DFT results

Task: estimate the r2SCAN meta-GGA result for orthorhombic GeSi2 in Imm2 (at a pressure of 0.5 GPa).
Answer: V/N 20.8 Å³/atom

Task: estimate the rev-vdW-DF2 result for rhombohedral Mg4SnSe4Te in R3m.
Answer: V/N 23.0 Å³/atom

Q: What does GGA-PBE give for triclinic BaPb2As2O8 in P1 (-1% isotropic strain within the (010) plane)?
A: The V/N is 16.3 Å³/atom.

Task: estimate the PW91 result for rhombohedral In3GaPAs3 in R3m.
Answer: V/N 27.8 Å³/atom

Task: estimate the GGA-PBE result for rhombohedral VTaCSi in R3m.
Answer: V/N 13.0 Å³/atom

Task: estimate the DFT-LDA result for alpha-bismuth selenide.
Answer: V/N 27.4 Å³/atom
In the lab, it shows a volume of 28.38 Å³/atom (diffraction).

Task: estimate the GGA-PBEsol result for hexagonal Laves phase TiFe2.
Answer: V/N 11.9 Å³/atom
Experiment gives it a volume of 12.89 Å³/atom (diffraction).

Q: What does GGA-PBEsol give for monoclinic La3Sc2N5 in C2/m (+0.5% isotropic strain within the (001) plane)?
A: The V/N is 15.4 Å³/atom.